ZnY2ScN [P4/mmm] by HSE12s → calculated band gap 0.0 eV
Cu3Ag [I4/mmm] by HSE12 → lowest optical phonon at the zone centre (negative if imaginary) 110.5 cm⁻¹
CMo2Si2Y [P4/mmm] by rSCAN → density of states within about 0.2 eV of the Fermi level 0.475 states/eV per atom
AlGeY [P-62m] by r²SCAN → density 5.138 g/cm³, mean distance to the nearest neighbour 2.726 Å, lattice constant a 7.108 Å, lattice constant c 4.178 Å, mean distance from the Y site to its 11 nearest neighbours 3.117 Å
Be2S4SeZn3 [I-4m2], +1.2% shear deformation between [100] and [001] by GGA-PBEsol → static permittivity 9
orthorhombic cesium lead bromide by r²SCAN → lattice constant a 9.853 Å, lattice constant b 4.611 Å, lattice constant c 16.94 Å, density 5.003 g/cm³, mean distance to the nearest neighbour 3.116 Å, mean distance from Cs to its 9 nearest neighbours 3.772 Å [lab value: a = 8.261 Å (powder XRD, on the paper's own axes), density 4.86 g/cm³ (orthorhombic)]
cadmium gallium selenide [P-42m] by DD-r²SCANH → calculated smallest direct gap 2.306 eV [lab value: CdGa2Se4 (I-4): smallest direct gap 2.43 eV (direct, optical absorption)]
Al5As2P2Sb [R3m] by PET-OMAD-S (machine-learned potential) (remark: without LO-TO splitting) → top optical phonon 423 cm⁻¹
MgNOSc [P4/mmm] by GGA-PBEsol → lowest optical phonon at the zone centre (negative if imaginary) 247.3 cm⁻¹, mean lattice thermal conductivity at 300 K 25.77 W/(m K), lattice thermal conductivity across the c axis at 300 K 26.32 W/(m K), lattice thermal conductivity along the c axis at 300 K 24.68 W/(m K), mean lattice thermal conductivity at 300 K with a single isotope of each element 26.47 W/(m K)
LaN2Ni [P4/mmm] by r²SCAN+rVV10 → volume 13 Å³ per atom
AsBeK2PRb2 [R3m], -1% [11-20] uniaxial strain by r²SCAN → calculated band gap 1.2 eV
Ga3AlSb4 [Pmm2] by r²SCAN → lowest optical phonon at the zone centre (negative if imaginary) 56.19 cm⁻¹, mean lattice thermal conductivity at 300 K 37.70 W/(m K), mean lattice thermal conductivity at 300 K with a single isotope of each element 38.48 W/(m K)